Task: estimate the SCAN result for wurtzite GaSb (P63mc).
Answer: volume 28.6 Å³/atom

Task: estimate the MEAM (force field) result for MnFeCoNi (Pmm2) (+1.6% biaxial strain in the (001) plane, other dimensions held).
Answer: energy relative to the unstrained cell 7.294 meV/atom and mean in-plane stress, positive in tension 6.098 GPa

Task: estimate the PBE+D3(BJ) result for the tantalum tin selenide TaSnSe4 (P-3m1) (-1.5% biaxial strain in the (0001) plane).
Answer: lattice constant a 3.595 Å, lattice constant c 12.25 Å, density 7.456 g/cm³, mean distance to the nearest neighbour 2.645 Å, shortest distance from Ta to its first shell of neighbours 2.622 Å and longest distance from Ta to its first shell of neighbours 2.622 Å

Q: What does SevenNet-l3i5 (machine-learned potential) give for Sc2InGaS6 (P-3m1)?
A: The elastic constant C11 is 85.93 GPa, the elastic constant C12 is 91.14 GPa, the elastic constant C13 is 34.11 GPa, the elastic constant C33 is 121.6 GPa and the elastic constant C44 is 26.83 GPa.

Q: What does PET-MAD-S 1.6+D3(BJ) (machine-learned potential) give for the calcium tungsten molybdenum oxide Ca2WMoO8 (C2) (-1.2% uniaxial strain along [010])?
A: The energy relative to the unstrained cell is 0.214 meV/atom and the uniaxial stress, positive in tension is -0.376 GPa.

Q: What does PBE give for Al3BN4 (P-43m)?
A: The lowest optical phonon at the zone centre (negative if imaginary) is 332.8 cm⁻¹ and the mean electronic relative permittivity is 4.869.

Task: estimate the r2SCAN result for Cd3Mn3B4O12 (R3).
Answer: largest spin moment on one atom 4.520 μB

Q: What does HSE06 give for a sheet of Mo4S6TeSe (+3% biaxial strain in its plane) (remark: doubtful)?
A: The ionization energy is 6.29 eV.

Q: What does PBE+D3(BJ) give for Hf3VS8 (P2/m)?
A: The density of states within about 0.4 eV of the Fermi level is 0.291 states/eV per atom, the spin polarisation near the Fermi level is 76.60 % and the largest spin moment on one atom is 1.057 μB.

Task: estimate the PBEsol result for HgClI (P-4m2).
Answer: theoretical band gap 0.75 eV

Q: What does MACE-MPA-0 (machine-learned potential) give for PtFeCo (I4mm) (remark: doubtful: it relaxed to a cell whose proportions differ from the given one's by over 8%)?
A: The elastic constant C44 is 105.9 GPa, the Poisson's ratio (Hill average) is 0.315, the longitudinal speed of sound in a polycrystal is 4.849 km/s, the transverse speed of sound in a polycrystal is 2.520 km/s and the elastic Debye temperature is 355.9 K.

Q: What does mBJ give for the barium calcium hafnium oxide BaCaHf2O6 (P4/mmm) (on the lattice of BaCaTi2O6) (remark: doubtful)?
A: The hole mass (harmonic mean over directions) is 1.338 m_e.

Q: What does PET-MAD-S 1.6 (machine-learned potential) give for PdAg2Cu3Sn2 (Pm) (remark: without LO-TO splitting)?
A: The top optical phonon is 186 cm-1.

Task: estimate the r2SCAN result for rutile TiO2 (-1.5% biaxial strain in the (100) plane).
Answer: energy relative to the unstrained cell 4.957 meV/atom and mean in-plane stress, positive in tension -5.070 GPa

Task: estimate the PBE result for the Pt-Al compound PtAl2 (Fm-3m) (on the lattice of PtIn2) (remark: without LO-TO splitting).
Answer: top optical phonon 156 cm-1

In the lab, Ga3AlN4 (alloy, P63mc) shows a band gap of 3.95 eV (film, 106 nm, 300 K, spectroscopic ellipsometry).
Task: estimate the WC result for the gallium aluminum nitride Ga3AlN4 (P3m1) (+1% biaxial strain in the (10-10) plane).
Answer: theoretical smallest direct gap 2.212 eV

Task: estimate the vdW-DF-C09 result for Sr2RuSnO6 (I4/m) (+2.4% uniaxial strain along [100], other dimensions held) (remark: not the ground state).
Answer: density of states within about 0.2 eV of the Fermi level 0.403 states/eV per atom, spin polarisation near the Fermi level -98.39 % and largest spin moment on one atom 1.357 μB

Experiment gives Si0.75Ge0.25 (diamond-type random alloy, Fd-3m) a highest zone-centre phonon of 502 cm⁻¹ (film, 300 K, Raman scattering).
Task: estimate the Tersoff (force field) result for GeSi3 (P3m1) (-1.6% uniaxial strain along [0001]) (remark: without LO-TO splitting).
Answer: top optical phonon 523 cm-1

Q: What does PBE+D3(BJ) give for Ga4Se3S (P3m1)?
A: The lowest optical phonon at the zone centre (negative if imaginary) is 19.52 cm⁻¹.

Q: What does PBEsol give for CsCl-type PdLi (Pm-3m) (+2% biaxial strain in the (001) plane, other dimensions held)?
A: The mean distance to the nearest neighbour is 2.592 Å, the shortest distance from Li to its first shell of neighbours is 2.592 Å and the longest distance from Li to its first shell of neighbours is 2.592 Å.

Q: What does rigid-ion Morse (force field) give for the barium titanium tin oxide Ba2TiSnO6 (Fm-3m) (at 2 GPa)?
A: The lowest optical phonon at the zone centre (negative if imaginary) is 127.7 cm⁻¹.

Task: estimate the HSE06+D3(BJ) result for GeSi3O8 (Cmmm) (-2.25% uniaxial strain along [010], other dimensions held).
Answer: theoretical band gap 5.94 eV

Q: What does vdW-DF2 give for SbGaAlN3 (Cc)?
A: The hole mass (harmonic mean over directions) is 0.977 m_e.

Q: What does HSE06 give for a sheet of Bi2Te3?
A: The ionization energy is 5.67 eV.